Calculated properties

| Crystal | Symmetry | System | experiment | Functional | Remark | Result |
|---|---|---|---|---|---|---|
| rhombohedral Ga3VO7 | R3m | (02-21) face | - | r2SCAN meta-GGA | may be polar | surface energy 1.2 J/m² |
| orthorhombic Zr2AlGe | Amm2 | - | - | r2SCAN meta-GGA | - | volume 19 Å³ per atom |
| FeIrO4 | I41md | - | - | r2SCAN+U | - | bulk modulus 226 GPa |
| rhombohedral Dy3Mg8 | R-3m | - | - | r2SCAN meta-GGA | - | density 4.18 g/cm³; energy above competing phases 19 meV/atom; states at Fermi level 0.48 per eV per atom |
| rhombohedral Bi4Te3S3 | R3m | - | - | derived from AMSET without the carriers' screening of phonons (r2SCAN's bands fitted to HSE06's, with spin-orbit coupling), and from the phonons' Boltzmann equation (r2SCAN+rVV10) | - | peak figure of merit with electrons at 600 K for the lattice scaled from 300 K 0.115 |
| tetragonal Ca2ZnN2 | I4/mmm | temperature: 300, mass of: Zn, mass: 20.0 | - | Boltzmann equation in r2SCAN, with Zn's mass set to 20 | - | mean lattice thermal conductivity at 300 K by the Boltzmann equation in r2SCAN, with one element's mass changed 13.02 W/(m K); lattice thermal conductivity in its best direction at 300 K by the Boltzmann equation in r2SCAN, with one element's mass changed 13.11 W/(m K); lattice thermal conductivity in its worst direction at 300 K by the Boltzmann equation in r2SCAN, with one element's mass changed 12.98 W/(m K); ratio of the best direction's lattice thermal conductivity to the worst's at 300 K by the Boltzmann equation in r2SCAN, with one element's mass changed 1.01; mean lattice thermal conductivity with one isotope of each element at 300 K by the Boltzmann equation in r2SCAN, with one element's mass changed 13.63 W/(m K); mean width of the phonons, as a share of their frequency, at 300 K by the Boltzmann equation in r2SCAN, with one element's mass changed 1.40 % |
| orthorhombic HfPd5 | Cmmm | - | - | GGA-PBEsol | - | phonon-limited resistivity at 300 K along the best direction 6.20 μΩ cm; ratio of the highest to the lowest resistivity by direction 1.43; phonon-limited resistivity at 77 K by Ziman's formula 1.13 μΩ cm; rise of the phonon-limited resistivity with temperature at 300 K 0.358 % per K; Drude lifetime of the electrons at 300 K 39.8 fs; plasma energy in PBEsol 4.20 eV |
| trigonal Ba5Co5O14 | P-3m1 | - | - | r2SCAN meta-GGA | - | calculated least direct gap 0.35 eV |
| tetragonal LaMnPN | P4/nmm | - | - | r2SCAN, for the best-conducting or the mean polarisation | above a zero of ε1 at 0.45 eV that is too damped to count | energy of the lowest plasmon for the best-conducting or the mean polarisation 15.47 eV |
| tetragonal Ni5SbTe2 | I4/mmm | - | - | r2SCAN meta-GGA | - | resistivity at 300 K 29 μΩ cm |
| Ba3ZnNb2O9 | P-3m1 | - | highest zone-centre phonon 783.7 cm⁻¹ (powder, 295 K, Raman) | r2SCANh | without LO-TO splitting | highest zone-center phonon frequency 801 cm⁻¹ |
| rhombohedral GaAlAsP | R3m | - | - | perturbation theory (r2SCAN) | - | electronic permittivity, as AMSET was given it 8.9 |